* cuprite-type Ag$_2$O, F$_{O}$ defect, 1 in 8: PBEsol (remark: doubtful) substitution energy -0.06 eV
* trigonal Te (P3$_1$21), (0001)-oriented surface, 4.0 Å film: LDA work function 4.32 eV [measured: Te (P3121): work function 4.95 eV]
* ZnO, (10$\bar{1}$0)-oriented surface, 14.2 Å film: HSE06@PBE electron affinity 4.93 eV [measured: electron affinity 4.6 eV (single crystal, (10-10) face, sputtered and annealed, extrapolated to time zero after annealing, ARUPS)]
* orthorhombic WCoIr (Imma): rVV10 (remark: doubtful: the result may owe much to the strain of another method's geometry) net moment 0.31 μB per atom
* Re2AlB2 (Cmmm), (110) surface, 8.8 Å film: PBE work function 4.81 eV
* FeB-type TiSi, (100)-oriented surface, 12.9 Å film: PBEsol mean distance to the nearest neighbour 2.447 Å, distance between the film's outermost nuclei 11.29 Å, shortest distance between two atoms 2.365 Å
* LaIrGe3 (I4mm), (100) surface, 8.9 Å film: r²SCAN work function 4.17 eV
* monoclinic In$_3$NP$_2$ (Pm), O$_{N}$ defect (site 2 of 2), 1 in 4: LDA (remark: doubtful: it includes the strain energy of another functional's geometry) substitution energy -2.23 eV
* 1T-NbS$_2$, ultrathin sheet, 2 layers: optB88-vdW density of states within about 0.2 eV of the Fermi level 0.593 states/eV per atom
* W3MoS4Te4 (P3m1), neutral Mo interstitial, 36-atom cell: r²SCAN net spin moment of the cell 0.061 μB, largest spin moment on one atom 0.012 μB
* monoclinic InSb$_2$Se$_4$Br (C2/m), ultrathin sheet, 1 layer: MACE-MPA-0+D3(BJ) (machine-learned potential) cleavage energy 0.44 J/m²
* rhombohedral CaGa$_2$Sb$_2$ (R$\bar{3}$m), v$_{Ga}^{0}$ defect, 35-atom cell: LAK density of states within about 0.4 eV of the Fermi level 0.191 states/eV per atom
* monoclinic In$_4$TeSe$_2$S (Pm), ultrathin sheet, 1 layer: LDA (remark: doubtful) ionization potential 6.06 eV
* monoclinic MnFeTa$_2$O$_8$ (Cm): PBEsol largest spin moment on one atom 3.855 μB, energy of mixing from FeTaO4 and MnTaO4 in the C2/m structure -8.855 meV/atom
* rock salt SnSe, O$_{i}^{0}$ defect, 32-atom cell, from the pure elements: SCAN (remark: doubtful: it includes the strain energy of another functional's geometry) defect formation energy -1.19 eV
* BaSr3Ag8As8 (I4/mmm): PET-OMAD-S (machine-learned potential) volume 21.8 Å³ per atom
* CuInSSe (R3m), (11-20) surface, 4.0 Å film: PBE ionization potential 5.45 eV
* orthorhombic CoNi$_2$Si$_6$ (Immm), (100)-oriented surface, 5.7 Å film: r²SCAN (remark: doubtful) density of states within about 0.2 eV of the Fermi level 0.455 states/eV per atom
* hexagonal AlInO$_3$ (P6$_3$/mmc), (10$\bar{1}$0)-oriented surface, 8.5 Å film: PBE surface energy 0.86 J/m²
* monoclinic ordered Sn$_{0.2}$Si$_{0.8}$C (Cm): PBE lattice constant a 5.529 Å, lattice constant b 3.192 Å, lattice constant c 13.28 Å, density 4.166 g/cm³, mean distance to the nearest neighbour 1.911 Å, mean distance from Sn to its 4 nearest neighbours 2.102 Å
* Ni2AuSn (Fm-3m): PET-OMat-S (machine-learned potential) volume 14.8 Å³ per atom
* monoclinic HfSnS$_4$ (C2/m), ultrathin sheet, 1 layer: PBE+D3(BJ) ionization potential 6.55 eV
* ScTaS6 (Pm), neutral Sc vacancy, 32-atom cell: r²SCAN+D3(BJ) mean outward shift of the defect site's first shell of neighbours -0.093 Å, largest shift of a host atom 0.231 Å
* BiSb$_3$Se$_3$Te$_3$, v$_{Se}^{0}$ defect (next to 2 Bi and 4 Sb) in a sheet, 20-atom cell: PBE (remark: doubtful) electron affinity 4.15 eV
* orthorhombic HfTiNi$_2$Sn$_2$ (Pmn2$_1$), (110)-oriented surface, 11.5 Å film: PET-OMat-S (machine-learned potential) surface energy 1.93 J/m²
* marcasite-type OsP$_2$: PBE computed band gap 0.76 eV [measured: optical gap 1.2 eV (ceramic, 298 K, diffuse reflectance)]
* MnSb (P63/mmc), (10-10) surface, 6.9 Å film: MACE-MPA-0 (machine-learned potential) surface energy 0.68 J/m²
* tetragonal ordered AgI$_{0.5}$Br$_{0.5}$ (P4/nmm), (100)-oriented surface, 8.6 Å film: PBE+D3(BJ) computed smallest direct gap 1.516 eV
* orthorhombic V$_2$RhCoGe$_2$ (Pmn2$_1$), (100)-oriented surface, 3.7 Å film: PBEsol density of states within about 0.2 eV of the Fermi level 1.210 states/eV per atom
* orthorhombic CdMnS$_2$ (Pmn2$_1$): PBE computed band gap 0.47 eV [measured: Mn0.5Cd0.5S (alloy): optical gap 2.24 eV (powder, direct-gap plot, (αhν)^2, diffuse reflectance Tauc plot)]
* layered hexagonal AlN, (10$\bar{1}$0)-oriented surface, 8.6 Å film: PBE+D3 electron affinity 3.01 eV [measured: AlN (P63mc): electron affinity 1.9 eV]
* MgHgSeTe (P3m1), (11-20) surface, 6.7 Å film: revTPSS ionization potential 5.71 eV